Calculated properties

Formula & Space group & Case & Functional & Calculated bandgap [eV] & experiment \\
\hline
Ti3W3Al2C4 & P-3m1 & under biaxial strain of -1.5% in the (10-10) plane & optB88-vdW & 0.00 & - \\
W2Co2CuAl3 & Pmmm & under biaxial strain of +1.5% in the (100) plane, other dimensions fixed & GGA-PBE & 0.00 & - \\
RbPb2PBr2 & P-6m2 & - & GGA-PBEsol & 0.20 & - \\
CdSn5O6 & Cm & at a pressure of 10 GPa & GGA-PBE & 0.00 & - \\
GeSb2S4 & - & sheet & MS2 & 0.22 & - \\
wurtzite SiGe & P63mc & -1.2% uniaxial strain along [11-20] & BLYP & 0.33 & Si0.5Ge0.5 (alloy, amorphous): optical gap 1.45 eV (film, hydrogenated a-Si,Ge:H, about 50 at.% Ge, glow discharge, Tauc plot) \\
MgCd4Se2Te3 & I-4m2 & +1.5% uniaxial strain along [110] & HSEsol & 1.51 & - \\
ZrTiSi2 & Pmc21 & +2.4% biaxial strain in the (001) plane & GGA-PBEsol & 0.00 & - \\
CdZnSSe & P3m1 & same cell size and shape as HgZnSSe & HSE06@PBE & 2.10 & Cd0.5Zn0.5S0.5Se0.5 (wurtzite, P63mc): band gap 2.43 eV (film, 300 K, optical transmission) \\
YSc3Al2N6 & C2 & under biaxial strain of -2% in the (001) plane & r²SCAN & 0.87 & - \\
LaYAl2O6 & R32 & -1% [0001] uniaxial strain & HSE06@PBE & 6.69 & - \\
BaTiO3 & Amm2 & +1.5% [100] uniaxial strain & HSE & 3.64 & unstrained BaTiO3 (perovskite, P4mm): band gap 3.3 eV (approximate) \\